| formula | symmetry | system | method | remark | result | observed |
|---|---|---|---|---|---|---|
| fcc Ca | Fm-3m | - | DFT-PBEsol | - | DOS near E_F (about ±0.2 eV) 1.245 states/eV per atom; unscreened plasma energy averaged over polarisation directions 4.114 eV; direction-averaged ρλ 11.80 10⁻¹⁶ Ω m² | - |
| hcp Cd | P6₃/mmc | -0.8% uniaxial strain parallel to [0001] | DFT-r2SCAN | - | DOS near E_F (about ±0.2 eV) 0.206 states/eV per atom; average Fermi velocity 14.91 10⁵ m/s | - |
| cubic CdSe | F-43m | - | DFT-PBE | doubtful: it includes the strain energy of another functional's geometry | relative energy vs. the wurtzite polymorph -1.49 meV atom⁻¹ | - |
| hexagonal magnesium zinc oxide MgZnO₂ | P6₃mc | - | DFT-PBEsol | - | density 4.256 g/cm³; mean nearest-neighbour (NN) spacing 1.972 Å; a-axis length 3.243 Å; c lattice constant 10.43 Å; ⟨d_NN⟩ (O site, 4-fold coordination) 1.976 Å | - |
| kotulskite (PdTe) | - | uniaxial [0001] strain of -3.6%, laterally clamped | DFT-PBEsol | - | DOS near E_F (about ±0.2 eV) 0.483 states/eV per atom; average Fermi velocity 6.277 10⁵ m/s; unscreened plasma energy averaged over polarisation directions 6.334 eV; intraband plasma energy for polarisation parallel to the basal plane 5.835 eV; free-carrier plasma energy in the c direction 7.229 eV; direction-averaged ρλ 8.980 10⁻¹⁶ Ω m² | - |
| GaAl2N3 | I4/mmm | +1% uniaxial strain along [100] | DFT-PBE | - | m_e* 0.45 mₑ | - |
| bcc V | - | ε_biax = -0.75% in the (110) plane | MACE-MPA-0 (machine-learned potential) | - | energy difference ΔE with respect to the unstrained lattice 0.561 meV atom⁻¹; mean biaxial stress (tension positive) -0.941 GPa | - |
| zinc-blende GaAs | F-43m | +2.4% uniaxial strain along [110], other dimensions held | PET-OMAD-S (machine-learned potential) | without LO-TO splitting | ω_max(Γ) 251 1/cm | unstrained GaAs (F-43m): highest zone-centre phonon 269.1 cm⁻¹ (polycrystal, 295 K, micro-Raman) |